DFT results

Within GFN1-xTB (tight binding), pyrite-type SiN<sub>2</sub> (-2.4% biaxial strain in the (001) plane) is found to have a strain energy of 22.18 meV per atom and an average in-plane stress (tensile positive) of -20.30 GPa.
In the lab, InSb (F-43m) at ambient pressure shows a volume of 34.12 Å³/atom (diffraction). wurtzite InSb (at 1 GPa) was studied in WC, where its volume equals 34.2 Å³/atom.